Computed values

We ran LDA on AsB₂N (P3m1) (remark: doubtful: it includes the strain energy of another functional's geometry) and found that its enthalpy of formation is 0.2 eV atom⁻¹.
We ran AM05 on LuN₂Zr (P4/mmm) and found that its elastic stiffness constant C13 is 89.93 GPa, its elastic stiffness constant C33 is 502.5 GPa, its elastic stiffness constant C44 is 155.4 GPa, its ν (Hill average) is 0.198, its v_L (polycrystal) is 6.782 km/s and its aggregate shear-wave velocity V_S is 4.163 km/s.
We ran MACE-MPA-0 (machine-learned potential) on C₃MoTa₃W₂ (P3m1) (remark: without LO-TO splitting) and found that its maximum zone-center phonon frequency (no LO-TO splitting) is 624 1/cm.
We ran rev-vdW-DF2 on F₆PtRb₂ (P-3m1) and found that its enthalpy of formation is -2.2 eV atom⁻¹.
When GeNi₂SbZr₂ (I-42d) is calculated with MACE-MPA-0 (machine-learned potential), the atomic volume is 18 Å^3/atom.
When Mn₂NbV₃ (P4/mmm) is calculated with r²SCAN, the elastic stiffness constant C33 is 261.2 GPa, the elastic stiffness constant C44 is 76.60 GPa, the ν (Hill average) is 0.352, the v_L (polycrystal) is 6.487 km/s, the aggregate shear-wave velocity V_S is 3.103 km/s and the Debye temperature from elastic constants is 441.3 K.
We ran r²SCAN on AgAl₂CuS₄ (I-42m) (at 10 GPa) and found that its atomic volume is 18 Å^3/atom.
We ran TASK on Ca2LaNbO6 (P21/c) and found that its effective mass of electrons is 1.27 m_e.
We ran HSE12s+SOC on Pt4AgPdPb2 (C2/m) (on the lattice of Pt4AgPdGe2) and found that its D(E) averaged from about 0.2 eV below to about 0.2 eV above E_F is 0.262 states/eV per atom.
When ordered Ga₀.₅Al₀.₅Sb (P6₃mc) is calculated with LDA (remark: doubtful), the D(E) averaged from about 0.2 eV below to about 0.2 eV above E_F is 0.306 states/eV per atom.
We ran HSE on HfPtS₃Te (P3m1) (+4.5% uniaxial strain along [0001]) and found that its computed smallest direct gap is 1.408 eV and its optical transition energy (median) is 3.513 eV.
We ran MACE-MPA-0 (machine-learned potential) on AlCoPt (C2/m) and found that its lowest ω_opt(Γ) (< 0 if imaginary) is 74.60 1/cm.
We ran r²SCAN on HfTi2N2 (Immm) and found that its enthalpy of formation is -1.7 eV atom⁻¹.
We ran HSE on CaCs₂Cu₂S₄ (C2/m) and found that its computed band gap is 0.0 eV.
When Cl₆In₂Zr (R-3) is calculated with r2SCAN+rVV10 (remark: doubtful: the result may have an error that comes from the set-up or the analysis), the effective mass of electrons is 1.82 m_e.
When Pd (Fm-3m) is calculated with RPA@r2SCAN, the E − E_bcc is -16.73 meV per atom.
We ran DD-RSH-CAM on ordered Mg₀.₅Zn₀.₅O (I-42d) (+1.5% biaxial strain in the (001) plane, other dimensions held) and found that its computed smallest direct gap is 5.161 eV. Measurements on Mg0.5Zn0.5O (alloy, P63mc) find a band gap of 4.5 eV (film).
When Cu₂KNaS₂ (Pnnm) is calculated with r²SCAN, the crystallographic density D_x is 3.543 g cm⁻³, the mean nearest-neighbor separation is 2.533 Å, the lattice parameter a is 6.854 Å, the lattice constant b is 8.899 Å and the lattice parameter c is 3.893 Å.
We ran WC on GeSe₂ (Pbcn) and found that its D(E) averaged from about 0.4 eV below to about 0.4 eV above E_F is 0.169 states/eV per atom.
We ran GGA-PBEsol on CoF₆Sn (R-3) and found that its atomic volume is 13 Å^3/atom. Measurements on it find a volume of 13.65 Å³/atom (diffraction).
We ran N12 on NaTaF3 (Imma) (remark: doubtful: the cells may be in different spin or electronic states, so their differences needn't come from the stated change) and found that its atomic volume is 12 Å^3/atom.
When Sn2Cd3Se2Te3 (C2/m) is calculated with r²SCAN, the crystallographic density D_x is 6.653 g cm⁻³, the mean nearest-neighbor separation is 2.924 Å, the lattice parameter a is 14.09 Å, the lattice constant b is 4.292 Å, the lattice parameter c is 10.49 Å and the conventional unit-cell parameter β is 118.6 deg.
We ran r2SCAN+D3(BJ) on C4O2S4 (P21/c) (at 1 GPa) and found that its atomic volume is 16 Å^3/atom. Experimentally, C4O2S4 (P21/c) at ambient pressure has a volume of 17.27 Å³/atom (293 K, diffraction).
We ran GGA-PBEsol on Y₅Zn₆Zr (Immm) and found that its enthalpy of formation is -0.3 eV atom⁻¹.